DFT results

Crystal & Space group & Case & lab value & Theory & Remark & Result \\
\hline
NbW$_6$Al & P4/mmm & - & - & OFR2 & - & electronic DOS in a window of about ±0.2 eV centered on the Fermi energy 0.750 states/eV per atom \\
La$_4$PdO$_7$ & C2/m & uniaxially strained by -4.5% along [100] & - & DFT-r2SCAN & - & longest O bond length in the first coordination shell 2.461 Å; mean strain normal to the load axis 2.006 % \\
BeHg$_3$S$_4$ & P$\bar{4}$3m & (001) in-plane biaxial strain of +2.4%, no out-of-plane cell relaxation & - & PET-OMat-S (machine-learned potential) & - & E$_{strain}$ 9.653 meV atom⁻¹; ⟨σ$_∥$⟩ (tension positive) 2.674 GPa \\
AgBiTe$_2$ & R$\bar{3}$m & initial space group P$\bar{3}$m1 & AgBiTe2 (P-3m1): volume 29.89 Å³/atom (diffraction) & DFT (LDA) & - & mean atomic volume 27.5 A^3/atom \\
ordered ScSn$_{0.5}$Ge$_{0.5}$SbTe$_4$ & Pm & - & - & r²SCAN+rVV10 & - & E$_f$ -0.59 eV per atom \\
RbKS & Pnma & - & - & DFT-r2SCAN & - & hole effective mass m$_h$* harmonically averaged over directions 1.793 m_0; G$_{Hill}$ 10.05 GPa; VRH-averaged elastic modulus E 25.89 GPa; Hill-averaged Poisson ratio 0.289; isotropic aggregate V$_P$ 3.562 km/s \\
HfSnS$_2$Se$_2$ & P$\bar{3}$m1 & - & - & DFT (LDA) & - & hole effective mass m$_h$* harmonically averaged over directions 0.296 m_0 \\
RuAu$_5$ & C2/m & - & - & DFT-HSE06 & - & electronic DOS in a window of about ±0.2 eV centered on the Fermi energy 0.309 states/eV per atom \\
Sr$_2$Ta$_2$O$_7$ & Cmc2$_1$ & +1% (001) biaxial strain & unstrained Sr2Ta2O7 (Cmc21): volume 13.84 Å³/atom (diffraction) & SevenNet-l3i5 (machine-learned potential) & - & mean atomic volume 14.6 A^3/atom \\
Zr$_8$Fe$_3$Pt & C222 & [001]–[010] shear strain: +1.2% & - & OFR2 & - & electronic DOS in a window of about ±0.4 eV centered on the Fermi energy 1.062 states/eV per atom \\
InS & Pnnm & +1.5% uniaxial strain along [001], other dimensions held & unstrained InS (orthorhombic, Pnnm): electron mass 0.4 m_e & DFT-PBEsol & doubtful: it relaxed to a cell whose proportions differ from the given one's by over 8% & CBM effective mass 0.25 m_0 \\
ZrCo$_4$Cu & F$\bar{4}$3m & FM configuration & - & PBEsol+SOC & - & electronic DOS in a window of about ±0.2 eV centered on the Fermi energy 1.393 states/eV per atom; largest local magnetic moment (spin contribution) 1.116 Bohr magnetons; largest single-atom μ$_{orb}$ (magnitude) 0.076 Bohr magnetons \\